With hybrid DFT (HSE06), we obtain for GaIn4P3Sb2 (Imm2) a theoretical energy gap of 0.46 eV.

With hybrid DFT (HSE06), we obtain for a (100)-oriented surface of Sn2NiCu2Au (C2/m) (19.5 Å thick) a theoretical energy gap of 0.00 eV.

Calculations on the (010) surface of MgCd4Se2Te3 (Cm) (8.9 Å film) with DFT-PBEsol yield a theoretical energy gap of 1.59 eV.

With HSEsol, we obtain for In2GaP2As (I-4m2) a theoretical energy gap of 1.10 eV.

Calculations on a (010)-oriented surface of PtCa2P (Amm2) (8.6 Å thick) with MS-B86bl yield a theoretical energy gap of 0.00 eV.

Calculations on the (010) surface of Sr3Ga4 (Immm) (11.8 Å film) with hybrid DFT (HSE06) yield a theoretical energy gap of 0.00 eV.

Calculations on the (10-10) surface of Mn2Ga2Ge (P-3m1) (3.5 Å film) with DFT-PBEsol yield a theoretical energy gap of 0.00 eV.

Calculations on the (010) surface of Cu5Zn6 (Immm) (9.4 Å film) with hybrid DFT (HSE06) yield a theoretical energy gap of 0.00 eV.

With r²SCAN+D3(BJ)-ATM, we obtain for ScLuY2O6 (P2_1/c) a theoretical energy gap of 4.40 eV.

With HSE12, we obtain for Ti5Cu (Cmmm) a theoretical energy gap of 0.00 eV.

Calculations on Ta2SrBa5N6 (Amm2) with SCAN0 yield a theoretical energy gap of 2.04 eV.

With hybrid DFT (HSE06), we obtain for SrH2F4 (Fddd) a theoretical energy gap of 9.66 eV.

With DFT (r2SCAN), we obtain for a (110)-oriented surface of HfTe4 (P4/mcc) (18.4 Å thick) a theoretical energy gap of 0.00 eV.

Calculations on a (11-20)-oriented surface of VS (P-6m2) (10.9 Å thick) with PBEsol+DMFT yield a theoretical energy gap of 0.00 eV.

Calculations on YScAsTe (R3m) with HSEsol yield a theoretical energy gap of 0.00 eV.

With rev-vdW-DF2, we obtain for TeSe2 (R-3m) (remark: doubtful: the gap is so narrow that the bands may be crossed or inverted) a theoretical energy gap of 0.10 eV.

Calculations on GaInAuCa (C2/m) with HSEsol+SOC yield a theoretical energy gap of 0.00 eV.

With hybrid DFT (HSE06), we obtain for a (010)-oriented surface of Sn2Au2CuAg (Cmme) (13.3 Å thick) a theoretical energy gap of 0.00 eV.

Calculations on a (11-20)-oriented surface of Al3Cu3Pt4 (P3m1) (6.2 Å thick) with DFT (r2SCAN) yield a theoretical energy gap of 0.00 eV.

With DFT (r2SCAN), we obtain for a (100)-oriented surface of Ru2Si (C2/m) (14.6 Å thick) a theoretical energy gap of 0.00 eV.

With HISS+SOC, we obtain for a freestanding sheet of Mo3W2S10 (Cm) (2 layers thick) a theoretical energy gap of 1.80 eV. When Mo0.6W0.4S2 (alloy, P63/mmc) is measured, the optical gap is 1.83 eV (film, 5.2 nm, A exciton peak in optical transmission).

Calculations on the (100) surface of Sr7Ca3 (P-1) (11.1 Å film) with HSE12s yield a theoretical energy gap of 0.00 eV.

Calculations on InGa3P3As (Pm) with evGW0@PBEsol yield a theoretical energy gap of 1.74 eV.

With hybrid DFT (HSE06), we obtain for a (10-10)-oriented surface of GaRu3Ti2 (P-3m1) (7.4 Å thick) a theoretical energy gap of 0.00 eV.

With PBEsol+DMFT, we obtain for a (110)-oriented surface of AgNiPt4 (P4/mmm) (5.8 Å thick) a theoretical energy gap of 0.00 eV.

With DFT (r2SCAN), we obtain for Ga3AlN2P2 (Cm) a theoretical energy gap of 0.00 eV.

Calculations on AlFeCu2O4 (P-3m1) with hybrid DFT (HSE06) yield a theoretical energy gap of 1.58 eV.

Calculations on a (10-10)-oriented surface of InLiSe2 (R-3m) (11.2 Å thick) with DFT-PBEsol yield a theoretical energy gap of 0.00 eV. Experimentally, bulk InLiSe2 (Pna21) has a band gap of 2.86 eV.

With r²SCAN+D3(BJ)-ATM, we obtain for a (100)-oriented surface of MoTi4HfN6 (C2/m) (4.5 Å thick) a theoretical energy gap of 0.00 eV.

With DFT (r2SCAN), we obtain for PtPd3Fe (Cm) a theoretical energy gap of 0.00 eV.

Calculations on InBiO4 (Cmmm) with hybrid DFT (HSE06) yield a theoretical energy gap of 0.74 eV.

With hybrid DFT (HSE06), we obtain for the (100) surface of La2SnO (P4/nmm) (9.4 Å film) a theoretical energy gap of 0.00 eV.